When tetragonal barium iron arsenide in I4/mmm (+3% uniaxial strain along [110]) is calculated with r²SCAN (remark: doubtful), the calculated band gap E$_{g}$ is 0.0 eV. Experimentally, unstrained BaFe2As2 (phase not stated) has a band gap of 0 eV (a metal, no gap).

We ran GGA-PBE on monoclinic AlGa$_{2}$PAs$_{2}$ in Cm (+2% biaxial strain in the (001) plane) and found that its effective mass of electrons is 0.08 m_0.

When tetragonal SnBaO$_{2}$S in P4/mmm (at 10 GPa) is calculated with GGA-PBEsol, the atomic volume is 16 Å3/atom.

When anti-La2O3-type Mg$_{3}$Sb$_{2}$ (+0.5% biaxial strain in the (11-20) plane) is calculated with r²SCAN, the lowest optical-branch frequency at the BZ center (negative for an imaginary mode) is 76.57 cm^-1.

We ran PW91 on trigonal MoSiC$_{2}$ in P3m1 (remark: doubtful: it includes the strain energy of another functional's geometry) and found that its E$_{form}$ is 0.2 eV atom⁻¹.

We ran LAK on rock-salt hafnium(III) nitride and found that its atomic volume is 12 Å3/atom. Experiment gives it a volume of 11.53 Å³/atom (diffraction).

We ran GGA-PBEsol on monoclinic CuCoFe$_{2}$ in P2/m (+3.6% biaxial strain in the (001) plane, other dimensions held) and found that its electronic DOS in a window of about ±0.2 eV centered on the Fermi energy is 0.967 states/eV per atom, its avg. Fermi velocity v$_{F}$ is 2.747 10⁵ m/s, its DOS spin polarization near E$_{F}$ is -61.68 % and its largest local spin magnetic moment μ$_{spin}$ is 2.636 Bohr magnetons.

We ran LDA on orthorhombic GeHfO$_{4}$ in Cmmm and found that its effective mass of electrons is 0.34 m_0.